| compound | space group | functional | volume per atom [Å³ per atom] | experiment |
|---|---|---|---|---|
| CoMnO$_5$Sr$_2$ | #46 | r2SCAN | 13.1 | - |
| CdNa$_2$Se$_2$ | #9 | r2SCAN | 26.1 | - |
| In$_2$Pt$_3$ | #166 | r2SCAN | 18.9 | - |
| FeO$_6$PPb$_2$ | #63 | r2SCAN+U | 14.8 | - |
| PaPtSi | P63/mmc | r2SCAN | 19.8 | - |
| thallium dihydrogen phosphate | #1 | optB86b-vdW | 13.5 | TlH2PO4 (P21/c): volume 13.16 Å³/atom (diffraction) |
| Ga$_6$KSr$_2$ | #191 | r2SCAN | 26.6 | - |
| Ge$_3$NiY$_2$ | #191 | r2SCAN | 19.6 | - |
| CsFeGeO$_4$ | #9 | r2SCAN+U | 18.3 | - |
| uranium(VI) oxide | #140 | r2SCAN | 18.3 | UO3 (Pm-3m): volume 17.82 Å³/atom (diffraction) |
| CCl$_3$NOTl$_4$ | #160 | r2SCAN | 28.2 | - |
| CrF$_6$Fe | #148 | r2SCAN+U | 12.1 | - |
| NaO$_3$Ru | #167 | r2SCAN | 10.8 | - |
| CaGeNi$_2$ | #194 | r2SCAN | 17.4 | - |
| Cl$_{14}$Co$_3$Tl$_8$ | #46 | r2SCAN+U+rVV10 | 28.8 | - |
| W3Mo2Cl15 | C2/m | r2SCAN+U+rVV10 | 24.1 | - |
| copper(II) fluoride | #33 | r2SCAN+rVV10 | 11.1 | CuF2 (P21/c): volume 11.57 Å³/atom (diffraction) |
| LiSn2As2 | R-3m | rev-vdW-DF2 | 24.5 | - |
| calcium indium sulfide | #164 | r2SCAN+rVV10 | 25.5 | CaIn2S4 (Fd-3m): volume 22.33 Å³/atom (diffraction) |
| rock-salt barium telluride | - | r2SCAN | 44.0 | volume 42.62 Å³/atom (diffraction) |
| ThCr2Si2-type LaCo2Si2 | I4/mmm | PBE | 16.1 | volume 16.27 Å³/atom (diffraction) |
| SrLa3Al8 | P-4m2 | r2SCAN | 22.6 | - |
| beta-potassium bismuth sulfide | - | PBE | 27.9 | volume 27.18 Å³/atom (293 K, diffraction) |
| beryllium carbonate | #176 | r2SCAN+rVV10 | 10.1 | - |
| FePdF5 | P-1 | r2SCAN+U | 12.8 | - |
| ordered Hf$_{0.5}$Ti$_{0.5}$Ni | #225 | r2SCAN | 14.6 | - |
| SiSnTe$_3$ | #162 | r2SCAN+rVV10 | 31.5 | - |
| NiSi$_2$Y | #63 | r2SCAN | 16.4 | - |
| As$_3$LaPd$_5$ | #63 | r2SCAN | 18.3 | - |
| AlB$_6$Be$_2$ | #71 | r2SCAN+rVV10 | 8.0 | - |
| BNV$_3$ | #63 | r2SCAN | 9.8 | - |
| PrAuAs2 | Cmce | r2SCAN | 22.1 | - |